Calculated properties

compound  symmetry  expt.  method  calculated band-gap energy [eV]
Na3MgNbO5 (sodium magnesium niobium oxide)  P-1  -  r2SCAN  4.40
As4IKO6  P6/mmm  -  HSE06  3.63
Ba11Ta4V4O31  R-3m  -  r2SCAN  3.65
Li2BeSe2 (lithium beryllium selenide)  P-4m2  -  HSE06  2.96
MgN2O6  Pa-3  -  PBE0  6.82
PbCl2 (lead chloride)  P-62m  PbCl2 (Pnma): band gap 4.86 eV (probably a direct gap, at an unstated temperature, from optical spectra, on microcrystals embedded in NaCl)  DD-RSH-CAM with spin-orbit coupling  3.90
Ba2Cl2CuO2  P2_1/m  -  r2SCAN+rVV10  1.24
MnAg4O2  R-3m  -  r2SCAN  0.00
PRhS  P2_13  -  HSE06  2.25
Al2BeGeO6  P2_1  -  HSE06  6.31
Cs2Te5 (cesium telluride)  Cmcm  -  HSE06  1.01
KSrMn2Sb4 (potassium strontium manganese antimonide)  P4mm  -  PBE  0.00